Q: What does GAM give for a neutral Ru-on-Pt antisite defect in tetragonal Pt2 Ru3 [I4/mmm, tetragonal] (supercell size: 25 atoms, chemical potential limit: Pt-rich)?
A: The formation energy is -0.17 eV.

Task: estimate the TM result for RbBiF6 [R-3].
Answer: calculated direct gap Eg,dir 3.503 eV

Q: What does PBEsol give for an I atom occupying a Se lattice site (next to 3 Cu and 3 Hf) in triclinic Cu2 Hf1 Se3 [P-1, triclinic] (site fraction 1/12)?
A: The energy of substitution is 1.40 eV.

Task: estimate the LDA result for rhombohedral Ga1 Ni1 O3 [R-3, rhombohedral].
Answer: net spin moment 0.20 μB per atom

Task: estimate the rev-vdW-DF2 result for a Sc atom occupying a Zr lattice site in WC-type zirconium monotelluride (site fraction 1/18).
Answer: density of states within about 0.4 eV of the Fermi energy 0.379 states/eV per atom

Task: estimate the WC result for the (0001) face of rhombohedral Pd2 Sn1 Ti2 [R-3m, rhombohedral] (4.7 Å thick film) (remark: doubtful: it includes the strain energy of another functional's geometry).
Answer: surface energy per unit area 1.72 J m⁻²

Q: What does r2SCAN give for monoclinic C2 N6 Nb3 Ti5 [Pm, monoclinic]?
A: The unit cell dimension a is 5.316 angstrom, the b-axis length is 3.051 angstrom and the unit-cell parameter c is 10.14 angstrom.

Task: estimate the AM05 result for Ge [R-3m].
Answer: volume per atom 19.1 Å³ per atom
Experimentally, Ge (Fd-3m) has a volume of 22.64 Å³/atom (298 K, diffraction).

Q: What does r2SCAN give for the (010) face of orthorhombic Cd1 Hg2 Se1 Te2 [Cmc2_1, orthorhombic] (7.8 Å thick film)?
A: The ionization energy is 5.37 eV.

Task: estimate the LDA result for monoclinic ordered HfSe1.2Te0.8 [Cm, monoclinic].
Answer: calculated VBM–CBM gap 0.00 eV

Q: What does HSEsol give for the (100) face of tetragonal Au1 Ba1 Ge1 In2 [I4mm, tetragonal] (4.7 Å thick film) (remark: doubtful: it includes the strain energy of another functional's geometry)?
A: The surface energy per unit area is 0.77 J m⁻².

Task: estimate the r2SCAN result for a Co atom occupying a Ga lattice site in NaCl-type gallium nitride (with 25% cobalt).
Answer: unit cell dimension a 4.171 angstrom, average nearest-neighbor distance at the 6-coordinate dopant site 2.085 angstrom and relative change in mean atomic volume -3.264 %

Task: estimate the HSE06 result for the (110) surface of Ta2MoGa [P4/mmm] (7.0 Å film).
Answer: work function φ 5.00 eV

Q: What does optPBE-vdW give for a Na atom occupying a Ce lattice site in ceria (CeO2) [Fm-3m, cubic] (site fraction 1/16)?
A: The total magnetic moment per cell is 3 Bohr magnetons and the largest on-site spin moment is 0.225 Bohr magnetons.

Task: estimate the r2SCAN+rVV10 result for the (11-20) face of trigonal Ge3 Ni1 Pt2 Ti3 [P3m1, trigonal] (4.1 Å thick film).
Answer: surface energy per unit area 2.21 J m⁻²

Task: estimate the LDA result for a neutral Y vacancy (site 5 of 5) in tetragonal La1 Y14 Zr1 [P4/mmm, tetragonal] (32 atoms/cell).
Answer: density of states within about 0.4 eV of the Fermi energy 1.635 states/eV per atom

Q: What does MN15-L give for RhPt3 [Pm-3m]?
A: The density of states within about 0.4 eV of the Fermi energy is 1.502 states/eV per atom.

Task: estimate the mBEEF result for a thin (100)-oriented layer of Ba1 Pd1 Rh1 Sb2 (ca. 9 Å thick, in the ordered crystal's own setting, outermost Rh sites occupied by Co).
Answer: net spin moment 0.15 μB per atom

Task: estimate the PET-OMat-S (machine-learned potential) result for a Br atom occupying a S lattice site in cubic S1 Se1 Sn1 [F-43m, cubic] (site fraction 1/16).
Answer: energy of substitution -0.55 eV

Task: estimate the r2SCAN result for a neutral Al-on-Ag antisite defect (site 3 of 3) in tetragonal Ag5 Al1 [P4/mmm, tetragonal] (24 atoms/cell).
Answer: density of states within about 0.4 eV of the Fermi energy 0.247 states/eV per atom

Q: What does PBEsol give for a thin (110)-oriented layer of Mg1 Mn1 Pt1 Rh1 (approximately 9 Å thick)?
A: The unit cell dimension a is 4.319 angstrom, the b-axis length is 6.108 angstrom, the mean nearest-neighbor separation is 2.599 angstrom and the vertical height h between the lowest and highest atoms is 7.090 angstrom.

Q: What does HSE06 give for the (100) face of orthorhombic Ir5 Pt1 [Cmmm, orthorhombic] (3.8 Å thick film)?
A: The calculated VBM–CBM gap is 0.00 eV.

Task: estimate the r2SCAN result for a neutral Rh vacancy in Ca6RhPt [P-31c] (32-atom cell).
Answer: density of states within about 0.4 eV of the Fermi energy 0.594 states/eV per atom

Task: estimate the r2SCAN result for tetragonal Cr1 Ni1 Pt2 [I-4m2, tetragonal].
Answer: density of states within about 0.4 eV of the Fermi energy 1.017 states/eV per atom, electron spin polarization in an energy window around EF -14.73 % and largest on-site spin moment 3.010 Bohr magnetons